Simulation summary

With PBEsol, we obtain for YAlN2 [P4/mmm] a bulk modulus of 186 GPa.
With PET-MAD-S 1.6 (machine-learned potential), we obtain for In₅ScN₆ [Cm] a bulk modulus of 136 GPa.
Calculations on ZrGeO₄ [Cmmm] with rigid-ion Morse (force field) yield a bulk modulus of 275 GPa. Experiment gives ZrGeO4 (I41/a) a bulk modulus of 238 GPa.
Calculations on Ga₃PAsSb [Cm] with PET-OMat-S (machine-learned potential) yield a bulk modulus of 57 GPa.
With PBE, we obtain for ZrSiO4 [F-43m] a bulk modulus of 103 GPa. Measurements on ZrSiO4 (zircon, I41/amd) find a bulk modulus of 227 GPa (single crystal, 298 K, assumed K' of 6.5; data considered anomalous, high-pressure X-ray diffraction).
With PET-OMat-S (machine-learned potential), we obtain for Hg3S2Te [P3m1] (on the lattice of Cd3S2Te) a bulk modulus of 47 GPa.
Calculations on Sc₅GaN₆ [C2/m] with PET-OMat-S (machine-learned potential) yield a bulk modulus of 192 GPa.
With PET-OMat-S (machine-learned potential), we obtain for MgCoF₄ [Cmmm] a bulk modulus of 96 GPa.
With PET-OMat-S (machine-learned potential), we obtain for Hf₂Zr₂CN₃ [R3m] a bulk modulus of 236 GPa.
Calculations on SrHg [Pm3̄m] (on the lattice of CaHg) with PBE yield a bulk modulus of 58 GPa.
With PET-OMat-S (machine-learned potential), we obtain for MnFe2Co3 [Cmmm] a bulk modulus of 169 GPa.
Calculations on RuIrCo [P3m1] with PET-OMat-S (machine-learned potential) yield a bulk modulus of 250 GPa.
Calculations on HfMoO₄F₂ [Pmmm] with PET-OMAD-S (machine-learned potential) yield a bulk modulus of 150 GPa.
With r2SCAN, we obtain for ordered Mg₀.₅Zn₀.₅O [Pmn2₁] a bulk modulus of 137 GPa.
With LDA, we obtain for InTe [P6₃/mmc] a bulk modulus of 24 GPa. Experimentally, InTe (I4/mcm) has a bulk modulus of 28.7 GPa (high-pressure diffraction).
Calculations on LiPbH3 [Pm-3m] with LDA yield a bulk modulus of 52 GPa.